[r2SCAN+rVV10] C40 niobium disilicide(0001) surface, 13.1 Å slab (remark: doubtful: it includes the strain energy of another functional's geometry): surface energy per unit area = 2.63 J/m^2
[vdW-DF3-opt1] Ag2Zn2Sn (space group P4/mbm), (100) surface, 7.8 Å film (remark: doubtful): density of electronic states g(E) within roughly 0.2 eV on either side of the Fermi level = 0.327 states/eV per atom
[r²SCAN] BiSb₅Te₈ (space group Immm): D_calc = 6.408 g/cm³, mean nearest-neighbour distance = 3.088 Å, Bi–neighbour distance averaged over the 6 closest atoms = 3.153 Å, Sb–neighbour distance averaged over the 6 closest atoms = 3.100 Å
[PBEsol+U] K₂TlFeO₄ (space group I-4) (remark: not the ground state): magnetization M = 0.62 μ_B/atom
[HSE06] YRu2CP (space group Cmcm), (100) surface, 3.7 Å film: calculated band gap Eg = 0.00 eV
[vdW-DF-cx] CaLaAgTe₃(010) surface (space group P2₁/m), 6.5 Å slab (remark: doubtful: it includes the strain energy of another functional's geometry): surface energy per unit area = 0.89 J/m^2
[MACE-MPA-0 (machine-learned potential)] BiSbIn2O6 (space group R3): G_VRH = 24.32 GPa, VRH-averaged elastic modulus E = 63.79 GPa, max. Γ phonon freq. (computed cell) = 587.7 cm^-1, alloy formation enthalpy from the R3c parent compounds BiInO₃ and SbInO₃ = 9.299 meV per atom, Poisson's ratio (Voigt–Reuss–Hill average) = 0.311, longitudinal wave velocity of the polycrystalline aggregate = 3.543 km/s
[LDA] Pd₁₄SnSb (space group P4/mmm), neutral palladium vacancy (site 3 of 5), 32-atom host supercell, chemical potentials taken from the elemental phases (remark: doubtful: it includes the strain energy of another functional's geometry): energy of formation = 1.13 eV
[r²SCAN] Nb3WMo2, (010) film, about 8 Å thick ({100} on the underlying tetragonal axes): density of electronic states g(E) within roughly 0.2 eV on either side of the Fermi level = 0.970 states/eV per atom
[PBEsol] YNiSn (space group P31m), neutral Ni vacancy (next to 6 Sn and 3 Y), 27-atom cell, from the pure elements: energy of formation = 1.42 eV
[rVV10] 2H-tin(IV) sulfide: effective mass of electrons = 0.38 m0
[r²SCAN] Sr₄RhAg₂, (110)-cut slab, about 13 Å thick, orientation given in the ordered crystal's axes, with sodium in place of the outermost strontium: density of electronic states g(E) within roughly 0.2 eV on either side of the Fermi level = 0.585 states/eV per atom
[B1WC] Fe4TiSi3 (space group P4/mmm): calculated largest energy gap near the Fermi level = 0.891 eV, calculated electronic gap between occupied and empty levels = 0.891 eV
[PBEsol] ordered Ge₀.₂₅Si₀.₇₅(100) surface (space group Pmmn), slab thickness 7.8 Å, H-passivated: conduction band minimum below the vacuum level = 3.53 eV
[HSE06] CaLaZnIn (space group F-43m) (remark: doubtful: it includes the strain energy of another functional's geometry): formation energy = -0.47 eV atom⁻¹
[LDA] Ca₅Bi₃O₁₂ (space group P-62m), neutral bismuth vacancy, 40-atom host supercell, chemical potentials taken from the elemental phases (remark: doubtful: it includes the strain energy of another functional's geometry): energy of formation = 7.54 eV
[PBEsol] ordered GeSe₀.₂₅S₀.₂₅Te₀.₅, 2D form (remark: doubtful): conduction band minimum below the vacuum level = 3.63 eV
[SevenNet-0 (machine-learned potential)] Co2FeAl (space group Fm-3m), Zn substituting for Co, 1 in 16: ΔE_sub = 0.96 eV
[HSE06] ordered CuMg₀.₅Zn₀.₅P₂O₇ (space group C2) (remark: doubtful: two programs disagree under PBEsol): maximum site-projected spin moment = 0.807 Bohr magnetons, alloy formation enthalpy from the C2/c parent compounds CuZnP₂O₇ and CuMgP₂O₇ = -1.175 meV per atom
[r2SCAN+SOC] Ga7AlSb8 (space group Cm), Cd substituting for Ga (site 5 of 7), 1 in 21 (remark: doubtful: it includes the strain energy of another functional's geometry): ΔE_sub = 0.58 eV
[HSE06] monazite lanthanum orthophosphate, fluorine substitutional on oxygen (site 2 of 4), 1 in every 16 substituted: calculated largest energy gap near the Fermi level = 5.546 eV, calculated electronic gap between occupied and empty levels = 1.583 eV, net magnetic moment of the simulation cell (spin only) = 1 Bohr magnetons, maximum site-projected spin moment = 0.217 Bohr magnetons; vs observed: undoped LaPO4 (P21/c): band gap = 8.7 eV
[PBEsol] iron (Fe) (space group Fm-3m): volume per atom = 9.8 A^3/atom; vs observed: Fe (Im-3m): volume = 11.64 Å³/atom (10 K, diffraction)
[r²SCAN] Mg₄Pd₂Ag₃(10-10) surface (space group P-3m1), 3.9 Å slab (remark: doubtful): work function φ = 3.63 eV
[LDA (VWN)+SOC] delta′-niobium mononitride (space group P6₃/mmc): density of electronic states g(E) within roughly 0.4 eV on either side of the Fermi level = 0.223 states/eV per atom
[r2SCAN+rVV10] Cu₂HfSe₂Te(110) surface (space group C2/m), 3.8 Å slab (remark: doubtful: it includes the strain energy of another functional's geometry): surface energy per unit area = 0.51 J/m^2
[HSE06] L12 Ni₃Ge (space group Pm-3m), rhodium substitutional on germanium, 1 in every 8 substituted: ΔE_sub = 2.60 eV
[r2SCAN+D3(BJ)] silver indium diselenide (AgInSe₂) (space group R3m): density of electronic states g(E) within roughly 0.2 eV on either side of the Fermi level = 0.151 states/eV per atom, average Fermi velocity = 2.899 10⁵ m/s
[AM05] YNbAsO (space group P4/nmm): density of electronic states g(E) within roughly 0.4 eV on either side of the Fermi level = 0.417 states/eV per atom
[PBEsol] Ti₂Ge (space group I4/mcm): formation energy = -0.63 eV atom⁻¹
[LDA] InGa₂N₂As (space group Imm2), neutral gallium vacancy (next to 4 N), 30-site supercell: density of electronic states g(E) within roughly 0.4 eV on either side of the Fermi level = 0.171 states/eV per atom
[r²SCAN] Ca₃Ag₃As₂Sb (space group P31m), neutral silver-on-calcium antisite, 27-site supercell: average nearest-neighbor outward relaxation at the defect site = -0.039 Å, maximum host-atom displacement Δr_max = 0.480 Å
[r2SCAN+rVV10] TaCrN(10-10) surface (space group P31m), 4.4 Å slab (remark: doubtful: it includes the strain energy of another functional's geometry): surface energy per unit area = 2.61 J/m^2